Simulation summary

crystal & symmetry & functional & result & measured \\
\hline
W$_{2}$MoTe$_{6}$ (tungsten molybdenum telluride) & Cm, #8 & HSE06 & theoretical lowest direct bandgap 1.39 eV & - \\
monoclinic potassium hexafluoroyttrate & - & HSE06 & theoretical lowest direct bandgap 8.83 eV & - \\
Sr2NiPoO6 & Fm-3m & r2SCAN+U & theoretical lowest direct bandgap 0.06 eV & - \\
Ti-Co-Al compound Ti$_{3}$Co$_{5}$Al$_{3}$ & Imm2, #44 & PBE & theoretical lowest direct bandgap 0.07 eV & - \\
SrMgC$_{4}$ (strontium magnesium carbide) & R32, #155 & HSE06 & theoretical lowest direct bandgap 3.89 eV & - \\
In2SbAs & Pmc21 & HSE06+D3 & theoretical lowest direct bandgap 0.41 eV; mass density 5.85 g cm⁻³; E$_{compound}$ − E$_{competing}$ phases 24 meV atom⁻¹ & InAs0.50Sb0.50 (alloy, zinc blende, F-43m): band gap = 0.11 eV (film, 5 K, magneto-infrared transmission) \\
Cs$_{2}$ZrWN$_{4}$ (cesium zirconium tungsten nitride) & I-4, #82 & HSE06 & theoretical lowest direct bandgap 3.06 eV & - \\
RhPS & P2$_{1}$3, #198 & HSE06 & theoretical lowest direct bandgap 2.46 eV & - \\
Rb$_{2}$TlAlF$_{6}$ (rubidium thallium aluminum fluoride) & Fm-3m, #225 & HSE06 & theoretical lowest direct bandgap 6.65 eV & - \\
Tl$_{5}$BiO$_{4}$ (thallium bismuth oxide) & P-1, #2 & r²SCAN & theoretical lowest direct bandgap 1.44 eV & - \\
Rb$_{2}$ScSe$_{2}$F & P-3m1, #164 & HSE06 & theoretical lowest direct bandgap 3.15 eV & - \\
Ag$_{2}$YTe$_{2}$I & R3m, #160 & HSE06 & theoretical lowest direct bandgap 2.46 eV & - \\
K2PtH2 & I4/mmm & HSE06 & theoretical lowest direct bandgap 2.04 eV & - \\
Ca$_{2}$ThHfO$_{6}$ (calcium thorium hafnium oxide) & P2$_{1}$/c, #14 & r²SCAN & theoretical lowest direct bandgap 5.48 eV & - \\
BaMg$_{4}$SiAs$_{2}$ & P6$_{3}$/mmc, #194 & HSE06 & theoretical lowest direct bandgap 1.56 eV & - \\
bismuth(III) chloride (BiCl$_{3}$) & Pnma, #62 & HSE06 & theoretical lowest direct bandgap 4.46 eV & - \\